Simulation summary

[GGA-PBEsol] GaAl3Sb4 (Cc): volume per atom = 29.2 Å3/atom
[r2SCAN meta-GGA] In₆Se₇ (P2₁/m), -2% [100] uniaxial strain: volume per atom = 26.2 Å3/atom; vs observed: unstrained In6Se7 (P21): volume 25.55 Å³/atom (diffraction)
[GGA-PBEsol] TiWC (P3m1): volume per atom = 12.3 Å3/atom
[GGA-PBE] wurtzite indium(III) phosphide (P6₃mc): volume per atom = 26.4 Å3/atom; vs observed: InP (F-43m): volume 25.03 Å³/atom (diffraction)
[GFN1-xTB (tight binding)] ordered In₀.₇₅Ga₀.₂₅P (P4̄m2), +0.8% (001) biaxial strain: volume per atom = 25.4 Å3/atom
[LAK] Ag₃AuCu₂Sn₂ (Amm2), at p = 10 GPa: volume per atom = 17.1 Å3/atom
[DFT-LDA] AlB₃N₄ (P4̄m2): volume per atom = 6.8 Å3/atom
[GGA-PBE] CuScO2 (P4/mmm), at 12 GPa: volume per atom = 10.0 Å3/atom; vs observed: CuScO2 (P63/mmc) at ambient pressure: volume 12.78 Å³/atom (11 K, diffraction)
[PET-OMat-S (machine-learned potential)] Sc₂CH₂ (I4̄m2): volume per atom = 17.4 Å3/atom
[MACE-MPA-0 (machine-learned potential)] ZnMnSeTe (Pm): volume per atom = 22.0 Å3/atom
[EAM (force field)] FeCo2Ni (P4/mmm): volume per atom = 11.2 Å3/atom
[PET-MAD-S 1.6 (machine-learned potential)] Sn₂GeC (Cm): volume per atom = 19.4 Å3/atom